First-principles data

PBE0@PBE predicts that the (11-20) surface of Ge3SSeTe [P3m1] (5.9 Å film) has a calculated smallest direct gap of 1.851 eV.
PBE0@PBE gives a freestanding sheet of SiH [P3̄m1] (3L) (remark: doubtful: differences from other cells or methods may come from unequal k-meshes, smearings or other settings) a calculated smallest direct gap of 3.667 eV.
HSE gives Al₂PSb [R3m] a calculated smallest direct gap of 1.111 eV.
HSE06@PBE predicts that aluminum nitride [F4̄3m] has a calculated smallest direct gap of 5.439 eV. Experiment gives AlN (F-43m) a smallest direct gap of 5.93 eV (film, spectroscopic ellipsometry).
GGA-PBEsol predicts that Ga₃In₂P₅ [R3m] has a calculated smallest direct gap of 0.781 eV. Experimentally, Ga0.6In0.4P (alloy, F-43m) has a band gap of 1.85 eV (approximate; 30-35 nm film made by In ion implantation of GaP(111) and annealing).
AM05 predicts that zirconium titanate(010) surface [P2₁/m] (t_film = 7.7 Å) has a calculated smallest direct gap of 3.730 eV. When bulk ZrTiO4 (alloy, Pbcn) is measured, the band gap is 3.65 eV (diffuse reflectance at room temperature).
LDA predicts that epsilon-InSe [P-6m2] (remark: doubtful: the gap is so narrow that the bands may be crossed or inverted) has a calculated smallest direct gap of 0.054 eV. In experiments on it, the band gap is 1.31 eV (4 K, near-band-edge photoluminescence peak).
GGA-PBEsol predicts that YSc2InN4 [I-4m2] has a calculated smallest direct gap of 0.685 eV.
PBE+D3(BJ) gives potassium metaantimonate(112̄0) surface [R3̄] (t_film = 5.5 Å) a calculated smallest direct gap of 2.337 eV.
HSE06@PBE predicts that a sheet of HfSSe [P2/m] (3 layers) has a calculated smallest direct gap of 1.561 eV.
HSE06+D3(BJ) gives a freestanding sheet of rhombohedral bismuth triiodide [R3̄] (4L) a calculated smallest direct gap of 3.074 eV. Experimentally, bulk BiI3 (R-3) has a smallest direct gap of 1.96 eV (single crystal, spectroscopic ellipsometry).
GGA-PBEsol predicts that the (110) surface of LiInO2 [I41/amd] (9.2 Å film) has a calculated smallest direct gap of 1.718 eV.
PW91 gives Al₂NP(112̄0) surface [R3m] (t_film = 6.9 Å) a calculated smallest direct gap of 1.395 eV.
LDA gives the (11-20) surface of GaAlAsSb [P3m1] (6.3 Å film) a calculated smallest direct gap of 0.822 eV.
RPBE predicts that LiH [Fm-3m] has a calculated smallest direct gap of 3.166 eV.
HSE06@PBE predicts that SnSi₂(010) surface [Imm2] (H-passivated thin film, t = 18.4 Å) has a calculated smallest direct gap of 1.042 eV.
GGA-PBE gives ZnCdTe₂(112̄0) surface [R3m] (t_film = 9.0 Å) a calculated smallest direct gap of 1.516 eV.
LDA gives a freestanding sheet of shcherbinaite (vanadium(V) oxide) (1L nanosheet) a calculated smallest direct gap of 2.358 eV. Measurements on bulk V2O5 (Pmmn) find a smallest direct gap of 2.3 eV (powder, diffuse reflectance).
WC gives a (112̄0)-oriented film of Al₂CTe (≈7-Å-thick layer with the outermost Te substituted by Se, indices in the ordered crystal's lattice basis) a calculated smallest direct gap of 0.923 eV.
GGA-PBE predicts that HgCdSSe(112̄0) surface [P3m1] (t_film = 8.4 Å) has a calculated smallest direct gap of 1.334 eV.
HSE06+D3(BJ) gives a freestanding sheet of Zn₂PI [R3m] (2L) a calculated smallest direct gap of 1.912 eV.
PBE+D3(BJ) predicts that the (110) surface of zinc-blende CdSe [F-43m] (13.1 Å film) has a calculated smallest direct gap of 1.124 eV. When bulk CdSe (zincblende, F-43m) is measured, the band gap is 1.7 eV (300 K).
PBE0@PBE predicts that a freestanding sheet of MoWS₄ [Pmma] (1L nanosheet) has a calculated smallest direct gap of 3.068 eV. Experimentally, bulk MoWS4 (alloy, P63/mmc) has a smallest direct gap of 1.85 eV (photoluminescence).
HSE06@PBE predicts that a freestanding sheet of GaInSe₂ [Cm] (1L nanosheet) has a calculated smallest direct gap of 2.554 eV.